DFT results

According to r²SCAN, CoIn3 (P42/mnm) has an a of 6.811 Å, a lattice parameter c of 7.083 Å, a ρ of 8.155 g/cm^3, an average distance from each atom to its closest neighbor of 2.596 Å, a min. Co–1NN distance of 2.584 Å and a maximum first-shell bond length around cobalt of 2.941 Å. Measurements on CoIn3 (P42/mnm) find a = 6.829, c = 7.094 Å (diffraction).